Simulation summary

At the PET-MAD-S 1.6 (machine-learned potential) level, trigonal RbNaPtC2 [P3m1] shows an elastic modulus C44 of 4.71 GPa and a Poisson's ratio (Hill) of 0.327. According to PET-OMat-S (machine-learned potential), AlB2P2Sb [P3m1] has an elastic modulus C44 of 61.42 GPa, a Poisson's ratio (Hill) of 0.227, an empirical Vickers hardness estimate of 10.09 GPa, a speed of sound (longitudinal, polycrystalline) of 7.064 km s⁻¹, a shear sound speed (polycrystalline) of 4.200 km s⁻¹ and a Debye characteristic temperature from elastic data of 538.6 K. According to MACE-MPA-0 (machine-learned potential), rhombohedral CaBiSbTiO6 [R3] (remark: doubtful: the cell is unstable against strain in DFT) has an elastic modulus C44 of 11.31 GPa, a Poisson's ratio (Hill) of 0.341, a speed of sound (longitudinal, polycrystalline) of 3.567 km s⁻¹, a shear sound speed (polycrystalline) of 1.753 km s⁻¹ and a Debye characteristic temperature from elastic data of 236.6 K. At the HSE06 level, SrCo2Ga2 [I4/mmm] shows an elastic modulus C44 of 33.41 GPa, a Poisson's ratio (Hill) of 0.194, a speed of sound (longitudinal, polycrystalline) of 4.300 km s⁻¹, a shear sound speed (polycrystalline) of 2.649 km s⁻¹ and a Debye characteristic temperature from elastic data of 332.0 K. At the PET-OMat-S (machine-learned potential) level, tetragonal Pt3Ni2In [P4/mmm] shows an elastic modulus C44 of 77.53 GPa, a Poisson's ratio (Hill) of 0.401, a speed of sound (longitudinal, polycrystalline) of 3.946 km s⁻¹, a shear sound speed (polycrystalline) of 1.603 km s⁻¹ and a Debye characteristic temperature from elastic data of 220.3 K. According to PET-OMat-S (machine-learned potential), rhombohedral TiGaN2 [R3m] has an elastic modulus C44 of 58.77 GPa, a Poisson's ratio (Hill) of 0.310, a speed of sound (longitudinal, polycrystalline) of 7.499 km s⁻¹, a shear sound speed (polycrystalline) of 3.938 km s⁻¹ and a Debye characteristic temperature from elastic data of 571.5 K. According to PBEsol, tetragonal GdOH [P4/nmm] has an elastic modulus C44 of 90.34 GPa, a maximum spin magnetic moment on a single atom of 6.861 μ_B, a Poisson's ratio (Hill) of 0.235, a speed of sound (longitudinal, polycrystalline) of 5.465 km s⁻¹, a shear sound speed (polycrystalline) of 3.214 km s⁻¹ and a Debye characteristic temperature from elastic data of 476.8 K. According to SevenNet-0 (machine-learned potential), tetragonal Hf4ZnP [I422] has an elastic modulus C44 of 53.59 GPa, a Poisson's ratio (Hill) of 0.360, a speed of sound (longitudinal, polycrystalline) of 4.087 km s⁻¹, a shear sound speed (polycrystalline) of 1.909 km s⁻¹ and a Debye characteristic temperature from elastic data of 241.3 K. At the MACE-MPA-0 (machine-learned potential) level, tetragonal Y3PtNi2 [P4/mmm] shows an elastic modulus C44 of 24.03 GPa, a Poisson's ratio (Hill) of 0.348, a speed of sound (longitudinal, polycrystalline) of 3.988 km s⁻¹, a shear sound speed (polycrystalline) of 1.927 km s⁻¹ and a Debye characteristic temperature from elastic data of 236.6 K. At the MACE-MPA-0 (machine-learned potential) level, trigonal ordered In0.25Al0.75P0.75Sb0.25 [P3m1] shows an elastic modulus C44 of 30.24 GPa, a Poisson's ratio (Hill) of 0.307, an empirical Vickers hardness estimate of 4.893 GPa, a speed of sound (longitudinal, polycrystalline) of 5.757 km s⁻¹, a shear sound speed (polycrystalline) of 3.038 km s⁻¹ and a Debye characteristic temperature from elastic data of 349.3 K. At the MACE-MPA-0 (machine-learned potential) level, tetragonal MgLaGe2 [P4/mmm] shows an elastic modulus C44 of 37.01 GPa, a Poisson's ratio (Hill) of 0.241, a speed of sound (longitudinal, polycrystalline) of 4.240 km s⁻¹, a shear sound speed (polycrystalline) of 2.475 km s⁻¹ and a Debye characteristic temperature from elastic data of 286.1 K. According to MACE-MPA-0 (machine-learned potential), hexagonal La2AgCuSi2 [P-6m2] has an elastic modulus C44 of 35.83 GPa, a Poisson's ratio (Hill) of 0.273, a speed of sound (longitudinal, polycrystalline) of 4.293 km s⁻¹, a shear sound speed (polycrystalline) of 2.398 km s⁻¹ and a Debye characteristic temperature from elastic data of 280.1 K. According to PET-MAD-S 1.6 (machine-learned potential), tetragonal Nb7Mo [I4/mmm] has an elastic modulus C44 of 13.25 GPa and a Poisson's ratio (Hill) of 0.417. At the PET-OMAD-S (machine-learned potential) level, SnGe8C [R3m] shows an elastic modulus C44 of 27.86 GPa, a Poisson's ratio (Hill) of 0.296, an empirical Vickers hardness estimate of 4.785 GPa, a speed of sound (longitudinal, polycrystalline) of 4.468 km s⁻¹, a shear sound speed (polycrystalline) of 2.406 km s⁻¹ and a Debye characteristic temperature from elastic data of 287.2 K. At the HSE06 level, cubic MgHfCoGa [F-43m] (remark: doubtful: a missing or small moment may come from starting with too little spin, or none) shows an elastic modulus C44 of 75.12 GPa. At the PBEsol level, cubic MgPtCuGa [F-43m] shows an elastic modulus C44 of 70.98 GPa and a Poisson's ratio (Hill) of 0.401. According to PBEsol, rhombohedral KCoTe2 [R3m] has an elastic modulus C44 of 20.19 GPa, a Poisson's ratio (Hill) of 0.266, a speed of sound (longitudinal, polycrystalline) of 3.731 km s⁻¹, a shear sound speed (polycrystalline) of 2.107 km s⁻¹ and a Debye characteristic temperature from elastic data of 236.9 K. According to MACE-MPA-0 (machine-learned potential), rhombohedral ordered Hg0.2Cd0.8S0.4Te0.6 [R3m] has an elastic modulus C44 of 11.87 GPa, a Poisson's ratio (Hill) of 0.339, a speed of sound (longitudinal, polycrystalline) of 3.188 km s⁻¹, a shear sound speed (polycrystalline) of 1.574 km s⁻¹ and a Debye characteristic temperature from elastic data of 164.9 K. According to MACE-MPA-0 (machine-learned potential), tetragonal TaVPd2Al2 [P-4m2] has an elastic modulus C44 of 22.54 GPa, a Poisson's ratio (Hill) of 0.393, a speed of sound (longitudinal, polycrystalline) of 4.391 km s⁻¹, a shear sound speed (polycrystalline) of 1.841 km s⁻¹ and a Debye characteristic temperature from elastic data of 238.0 K. At the PET-MAD-S 1.6 (machine-learned potential) level, rhombohedral CsNa2Bi [R-3m] shows an elastic modulus C44 of 6.66 GPa, a Poisson's ratio (Hill) of 0.177, a speed of sound (longitudinal, polycrystalline) of 2.416 km s⁻¹, a shear sound speed (polycrystalline) of 1.514 km s⁻¹ and a Debye characteristic temperature from elastic data of 145.8 K. According to r²SCAN, ZrHfO4 [I41/a] has an elastic modulus C44 of 24.55 GPa, a maximum zone-centre vibrational frequency of the computational cell of 718.7 cm⁻¹ and a Poisson's ratio (Hill) of 0.344. At the PET-MAD-S 1.6 (machine-learned potential) level, Na4ZnAs2 [R-3m] shows an elastic modulus C44 of 2.42 GPa, a Poisson's ratio (Hill) of 0.331, a speed of sound (longitudinal, polycrystalline) of 3.578 km s⁻¹, a shear sound speed (polycrystalline) of 1.798 km s⁻¹ and a Debye characteristic temperature from elastic data of 201.6 K. At the PET-OMat-S (machine-learned potential) level, tetragonal ordered In0.8Ga0.2N [I-4] shows an elastic modulus C44 of 90.25 GPa, a Poisson's ratio (Hill) of 0.286, an empirical Vickers hardness estimate of 9.553 GPa, a speed of sound (longitudinal, polycrystalline) of 5.666 km s⁻¹, a shear sound speed (polycrystalline) of 3.102 km s⁻¹ and a Debye characteristic temperature from elastic data of 416.4 K. At the PET-OMAD-S (machine-learned potential) level, BaSr2La [P4/mmm] (remark: doubtful: it relaxed to a cell whose proportions differ from the given one's by over 8%) shows an elastic modulus C44 of 14.73 GPa, a Poisson's ratio (Hill) of 0.157, a speed of sound (longitudinal, polycrystalline) of 2.650 km s⁻¹, a shear sound speed (polycrystalline) of 1.690 km s⁻¹ and a Debye characteristic temperature from elastic data of 153.2 K. Measurements on ZnY (Pm-3m) find a C44 of 47.3 GPa (single crystal, single-crystal measurement) and a Debye temperature of 306.8 K (single crystal, from elastic constants, single-crystal elastic constants). According to PBEsol, CsCl-type ZnY has an elastic modulus C44 of 46.75 GPa, a Poisson's ratio (Hill) of 0.277, a speed of sound (longitudinal, polycrystalline) of 4.360 km s⁻¹, a shear sound speed (polycrystalline) of 2.420 km s⁻¹ and a Debye characteristic temperature from elastic data of 287.3 K. At the r²SCAN level, LaIrAs2 [R-3m] shows an elastic modulus C44 of 74.95 GPa, a Poisson's ratio (Hill) of 0.274, a speed of sound (longitudinal, polycrystalline) of 4.655 km s⁻¹, a shear sound speed (polycrystalline) of 2.597 km s⁻¹ and a Debye characteristic temperature from elastic data of 313.9 K. At the MACE-MPA-0 (machine-learned potential) level, Sc2AlN [P63/mmc] shows an elastic modulus C44 of 67.06 GPa, a Poisson's ratio (Hill) of 0.185, a speed of sound (longitudinal, polycrystalline) of 7.401 km s⁻¹, a shear sound speed (polycrystalline) of 4.599 km s⁻¹ and a Debye characteristic temperature from elastic data of 600.5 K. According to HSE06, rhombohedral Fe2Pd2Al [R-3m] has an elastic modulus C44 of -9.92 GPa and a maximum spin magnetic moment on a single atom of 3.330 μ_B. According to SevenNet-0 (machine-learned potential), PbCrF6 [R-3] (remark: doubtful: it relaxed to a cell whose proportions differ from the given one's by over 8%) has an elastic modulus C44 of 17.68 GPa, a Poisson's ratio (Hill) of -0.003, a speed of sound (longitudinal, polycrystalline) of 2.294 km s⁻¹, a shear sound speed (polycrystalline) of 1.625 km s⁻¹ and a Debye characteristic temperature from elastic data of 200.2 K. According to PET-OMAD-S (machine-learned potential), trigonal ordered Ga0.5Al0.5P0.75Sb0.25 [P3m1] has an elastic modulus C44 of 34.32 GPa, a Poisson's ratio (Hill) of 0.280, an empirical Vickers hardness estimate of 5.438 GPa, a speed of sound (longitudinal, polycrystalline) of 5.552 km s⁻¹, a shear sound speed (polycrystalline) of 3.067 km s⁻¹ and a Debye characteristic temperature from elastic data of 362.4 K. At the HSE06 level, MgHfIrGa [F-43m] shows an elastic modulus C44 of 115.4 GPa and a Poisson's ratio (Hill) of 0.332. According to PET-MAD-S 1.6 (machine-learned potential), tetragonal BaMgPd2Zn [I-4m2] has an elastic modulus C44 of 24.49 GPa, a Poisson's ratio (Hill) of 0.347, a speed of sound (longitudinal, polycrystalline) of 3.594 km s⁻¹, a shear sound speed (polycrystalline) of 1.740 km s⁻¹ and a Debye characteristic temperature from elastic data of 208.0 K.